Computed values

- V₄GaC₂ (space group Cmcm, orthorhombic): DFT (r2SCAN) shear modulus 118 GPa, Young's modulus 301 GPa
- ScCrGe2 (space group Pbam): r2SCAN+rVV10 magnetic moment 0.00 μB per atom
- Y₅Sn₄ (100) surface (space group Pnma, orthorhombic): DFT (r2SCAN) work function 3.52 eV
- Ca₂Ni₃Si₅ (010) surface (space group Ibam, orthorhombic), spin-paired calculation: DFT (r2SCAN) surface energy 1.30 J/m²
- Ni₂GaO₄ (100) surface (space group Fd3̄m, cubic): DFT (r2SCAN) adsorption energy of whole NH3 in r2SCAN -0.80 eV
- Cu₂CdSiTe₂S₂ (space group C2, monoclinic): hybrid DFT (HSE06) complexity factor of the holes in HSE06 1.3, hole mass in HSE06, in the lightest direction 0.22 mₑ, hole mass in HSE06, in the heaviest direction 1.67 mₑ, least vertical distance from the holes' band to the next, near its edge, in HSE06 0.15 eV, assured complexity factor of the holes in HSE06 1.3, assured density-of-states mass of the holes in HSE06 0.48 mₑ
- CaPtZn (space group Cmcm, orthorhombic): DFT (r2SCAN) volume 19.8 Å³ per atom
- AgZn2GaSe4 (space group I-42m): r2SCAN+rVV10 elongation of the equilibrium shape 1, flatness of the equilibrium shape 1.01, share of the equilibrium shape on its main form of face 57 %, mean surface energy of the equilibrium shape 0.52 J/m², formation energy of a 5 nm particle -0.564 eV per atom, sphericity of the equilibrium shape 0.92
- Sr₄AuZn₃ (space group Pmm2, orthorhombic): DFT (r2SCAN) density 5.00 g/cm³, energy above competing phases 5 meV/atom, cohesive energy 2.24 eV/atom, states at Fermi level 0.75 per eV per atom
- AgHg₈Zn₇O₁₆ (space group P1̄, triclinic): r2SCANh formation energy -0.84 eV per atom
- ThGeS (space group I4/mmm, tetragonal): r2SCAN+rVV10 volume 22.3 Å³ per atom; vs expt.: volume = 22.18 Å³/atom (diffraction)
- Sc₄SiSe₃ (100) surface (space group I4/mmm, tetragonal): DFT (r2SCAN) surface energy 0.62 J/m²
- Cu(BF₄)F (space group C2/c, monoclinic): DFT (r2SCAN) bulk modulus 24 GPa
- TiPt2Cu (space group I4/mmm): DFT (r2SCAN) shear modulus 94 GPa, Young's modulus 249 GPa
- K2NiF4-type Sr₂FeO₄: DFT (r2SCAN) elongation of the equilibrium shape 1, flatness of the equilibrium shape 1.26, share of the equilibrium shape on its main form of face 55 %, mean surface energy of the equilibrium shape 0.77 J/m², formation energy of a 5 nm particle -2.436 eV per atom, sphericity of the equilibrium shape 0.82
- Sc₂Al₃ (space group Fdd2, orthorhombic): DFT (r2SCAN) bulk modulus 83 GPa